## TiVCr₂N₄ in No. 47, at p = 4 GPa
DFT-HSE06 results
remark: doubtful
magnetic moment per atom: 0.46 Bohr magnetons per atom

## ErPdAs in No. 216
DFT-HSE06 results
magnetic moment per atom: 1.00 Bohr magnetons per atom

## bcc iron, +3% biaxial strain parallel to (110)
DFT-PBEsol results
magnetic moment per atom: 2.18 Bohr magnetons per atom
measured: unstrained Fe (Im-3m): saturation moment per atom = 2.22 μB (ground state)

## AgCeCu2 in P63/mmc
DFT-r2SCAN results
magnetic moment per atom: 0.22 Bohr magnetons per atom

## hexagonal Laves phase Mn2Co3Ge in P63/mmc
r2SCAN+rVV10 results
magnetic moment per atom: 2.15 Bohr magnetons per atom

## Co₂Ge (dicobalt germanide) in No. 62, ferromagnetically ordered
DFT-HSE06 results
magnetic moment per atom: 0.85 Bohr magnetons per atom

## CrSiO₃ in No. 51, magnetic ordering: 120° spiral
DFT-HSE06 results
magnetic moment per atom: 0.00 Bohr magnetons per atom

## C₄H₈CuN₂O₄ in No. 14, at p = 4 GPa
MVS results
magnetic moment per atom: 0.05 Bohr magnetons per atom

## VTi₂Si₂C₅ in No. 156, fixed NbTi₂Si₂C₅ cell
DFT-r2SCAN results
magnetic moment per atom: 0.09 Bohr magnetons per atom

## β2-Na₂UF₆
GAM results
magnetic moment per atom: 0.22 Bohr magnetons per atom

## Zr₂CrMnCo₂ in No. 63
WC results
remark: doubtful
magnetic moment per atom: 0.12 Bohr magnetons per atom

## TiVS3Se in Pm
BEEF-vdW results
magnetic moment per atom: 0.18 Bohr magnetons per atom

## Th3P4-type U₃Sb₄
PBEsol+SOC results
magnetic moment per atom: 0.74 Bohr magnetons per atom
measured: saturation moment per atom = 0.686 μB (Th3P4 type)

## HfFeIr₆ in No. 225
MS1 results
remark: not the ground state
magnetic moment per atom: 0.43 Bohr magnetons per atom

## VHfS4 in I-4, spins ferromagnetic
HSE12s results
magnetic moment per atom: 0.17 Bohr magnetons per atom

## RuNiPtTi in No. 216
DFT (LDA) results
magnetic moment per atom: 0.12 Bohr magnetons per atom

## C38-type manganese aluminum germanide, ε_[100] = +1%, uniaxial
DFT-HSE06 results
magnetic moment per atom: 1.20 Bohr magnetons per atom
measured: MnAlGe (P4/nmm): net moment = 0.567 μB/atom (extrapolated to 0 K, by magnetisation measurements, on a single crystal)

## Pd₂CoSn in No. 216
DFT-r2SCAN results
magnetic moment per atom: 0.49 Bohr magnetons per atom

## BiFeO₃ (bismuth ferrite) in No. 99, ε_[110] = +1.2%, uniaxial
PBEsol+U results
magnetic moment per atom: 0.00 Bohr magnetons per atom
measured: BiFeO3 (perovskite): saturation moment per atom = 0.01 μB (in a saturating field, 5 K, weak ferromagnetism of canted antiferromagnet, epitaxial film, SQUID magnetometry)

## CrGaBr₂F in No. 123, collinear AFM, moments changing sign from one (110) plane to the next
DFT-HSE06 results
magnetic moment per atom: 0.00 Bohr magnetons per atom

## RhNi₃Cu₄ in No. 139, at p = 20 GPa
DFT-r2SCAN results
magnetic moment per atom: 0.24 Bohr magnetons per atom

## Mn₂Ir₅Rh₅ in No. 47, +1.5% shear, axes [010] and [100]
DFT-r2SCAN results
magnetic moment per atom: 0.36 Bohr magnetons per atom

## HfFe2O in Cmmm, spins up-up-down
DFT-HSE06 results
magnetic moment per atom: 0.44 Bohr magnetons per atom

## V2AgO6 in P-1, at 4 GPa
DFT-HSE06 results
remark: doubtful: the run may have ended in a false, metastable or unconverged electronic or spin state
magnetic moment per atom: 0.03 Bohr magnetons per atom

## Sr₂CuCrO₃S in No. 59, up-up-down-down antiferromagnetic order
M08-HX results
magnetic moment per atom: 0.00 Bohr magnetons per atom

## VMnPt₄Al₂ in No. 99
DFT-HSE06 results
magnetic moment per atom: 0.00 Bohr magnetons per atom

## RbMgCrCl6 in P312, on the lattice of RbMgCrBr6
M08-HX results
magnetic moment per atom: 0.33 Bohr magnetons per atom

## SrVSb₂ in No. 166, fixed SrZrSb₂ cell
DFT-r2SCAN results
magnetic moment per atom: 0.39 Bohr magnetons per atom

## Ca3Sc2Ni13 in R-3m
DFT-PBE results
magnetic moment per atom: 0.11 Bohr magnetons per atom

## Zr₂VS₄Te₂ in No. 8, +1.5% shear, axes [010] and [001]
rev-vdW-DF2 results
magnetic moment per atom: 0.14 Bohr magnetons per atom

## K₂UBr₆ in No. 225
TM results
magnetic moment per atom: 0.22 Bohr magnetons per atom

## orthorhombic yttrium chromite, ε_[100] = +0.8%, uniaxial
DFT-PBEsol results
remark: not the ground state
magnetic moment per atom: 0.60 Bohr magnetons per atom